Task: estimate the DD-r²SCANH with spin-orbit coupling result for CuNaSe in Pnma.
Answer: computed band-gap energy 3.13 eV

Q: What does r²SCAN give for Cu₂Ti₂P₃ in R-3m?
A: The shear modulus G is 74 GPa and the Young's modulus is 188 GPa.

Q: What does r²SCAN give for BiSc4Ti3NbO16 in P-1?
A: The shear modulus G is 53 GPa and the Young's modulus is 142 GPa.

Task: estimate the HSE06 result for silicon phosphide in P6₃/mmc.
Answer: volume per atom 22.7 Å3/atom
When SiP (Cmc21) is measured, the volume is 20.64 Å³/atom (293 K, diffraction).

Q: What does r²SCAN+rVV10 give for SrTeO4 in Pbcn?
A: The enthalpy of formation is -2.04 eV atom⁻¹.

Task: estimate the r²SCAN result for MgPtO2(OH)2 in C2/m.
Answer: magnetic moment per atom 0.00 μB/atom

Task: estimate the r²SCAN+U result for Ni₇O₈ in Fm-3m.
Answer: ρ_calc 6.27 g cm⁻³ and formation energy ΔE_cp relative to the most competing phases -15 meV atom⁻¹

Q: What does r²SCAN give for BeAg₁₁Mg₄ in I4/mmm?
A: The magnetic moment per atom is 0.00 μB/atom.

Task: estimate the r²SCAN+rVV10 result for IrGd₅Te₄ in I4/m.
Answer: shear modulus G 34 GPa and Young's modulus 85 GPa

Q: What does r²SCAN give for W2Mn4Si5 in Ibam?
A: The enthalpy of formation is -0.28 eV atom⁻¹.

Q: What does r²SCAN+rVV10 give for alpha-tantalum?
A: The volume per atom is 17.9 Å3/atom.
Experimentally, it has a volume of 18.06 Å³/atom (diffraction).

Task: estimate the r²SCAN result for KMg₂BF₈ in P2₁/m.
Answer: ρ_calc 2.57 g cm⁻³, formation energy ΔE_cp relative to the most competing phases 81 meV atom⁻¹ and E_coh 4.92 eV atom⁻¹

Q: What does r²SCAN, averaged at 300 K, over all directions give for GaO₂H₂F in P2₁/c?
A: The average hole effective mass is 11.42 m_e.

Q: What does r²SCAN give for the (100) face of barium zinc tungstate in Fm-3m?
A: The surface energy per unit area is 1.16 J m-2.

Q: What does r²SCAN give for Pt₅Mn₅Sb₄ in I-4?
A: The bulk modulus K is 101 GPa.

Q: What does r²SCAN give for Al₂Be₁₅Zr₂ in R-3m (elements: metals)?
A: The E_form of the lowest-energy stoichiometric antisite pair is -0.13 eV.